Computed values

formula & space group & case & theory & result & measured \\
\hline
CuHg2AlSe4 & I-4 & - & GW (G₀W₀@r2SCAN) & theoretical smallest valence-to-conduction band gap at the same k-point 0.253 eV & - \\
3R-molybdenum(IV) telluride & - & biaxial ε$_{∥}$ = +3%, (0001) plane & GW (G₀W₀@r2SCAN) & theoretical smallest valence-to-conduction band gap at the same k-point 1.151 eV & MoTe2 (P63/mmc): smallest direct gap 1.06 eV (roughly, as the A exciton's energy, at an unstated temperature, by spectroscopic ellipsometry, on exfoliated multilayer flakes) \\
wurtzite-kesterite AZTS & - & biaxial ε$_{∥}$ = -0.75%, (001) plane & DFT-LDA & theoretical smallest valence-to-conduction band gap at the same k-point 0.525 eV & - \\
GeO (germanous oxide) & #44 & under 1 GPa pressure & HSE06 hybrid DFT & theoretical smallest valence-to-conduction band gap at the same k-point 3.079 eV & - \\
MgGeP2 & I-42d & +2.25% shear strain between [100] and [001] & r2SCAN meta-GGA & theoretical smallest valence-to-conduction band gap at the same k-point 1.698 eV & unstrained MgGeP2 (sphalerite, F-43m): band gap 2.0 eV \\
cubic potassium tantalum oxide & - & under uniaxial strain of -1% in the [111] direction & DD-r2SCANH & theoretical smallest valence-to-conduction band gap at the same k-point 4.806 eV & unstrained KTaO3 (Pm-3m): smallest direct gap 4.35 eV (single crystal, spectroscopic ellipsometry) \\
InGa3P2Sb2 & P-4m2 & -1% biaxial strain in the (001) plane & HSE06 hybrid DFT & theoretical smallest valence-to-conduction band gap at the same k-point 0.766 eV; strain energy E$_{s}$ 1.721 meV/atom; avg. in-plane stress (+ = tension) -1.081 GPa & - \\
SrCdO2 & Pnma & - & HSE06 hybrid DFT & theoretical smallest valence-to-conduction band gap at the same k-point 2.111 eV & - \\
Na2GeN2 & I4/mmm & - & SOGGA & theoretical smallest valence-to-conduction band gap at the same k-point 0.565 eV & - \\
Ga$_{5}$PAs$_{3}$Sb & #44 & - & HSE06 hybrid DFT & theoretical smallest valence-to-conduction band gap at the same k-point 1.159 eV & - \\
CdZn$_{2}$S$_{3}$ & #9 & under 4 GPa pressure & HSE06 hybrid DFT & theoretical smallest valence-to-conduction band gap at the same k-point 2.967 eV & - \\
Cu2GeO2 & C2/c & - & HISS & theoretical smallest valence-to-conduction band gap at the same k-point 3.448 eV; harmonic mean of the directional hole effective masses 1.027 m_0 & - \\
Sr$_{2}$AuAs & #225 & - & HSE06 hybrid DFT & theoretical smallest valence-to-conduction band gap at the same k-point 1.089 eV & - \\
SrZn$_{2}$F$_{6}$ & #12 & - & DD-r2SCANH & theoretical smallest valence-to-conduction band gap at the same k-point 11.02 eV & - \\
MgSiO$_{3}$ (magnesium metasilicate) & #155 & - & evGW@r2SCAN & theoretical smallest valence-to-conduction band gap at the same k-point 9.203 eV & MgSiO3 (enstatite, Pbca): band gap 8.8 eV (300 K, normal-incidence specular reflectance) \\
rock-salt magnesium selenide & - & biaxial ε$_{∥}$ = -2%, (001) plane & HSE06 hybrid DFT & theoretical smallest valence-to-conduction band gap at the same k-point 3.660 eV & unstrained MgSe (zinc blende, F-43m): band gap 4.05 eV (300 K) \\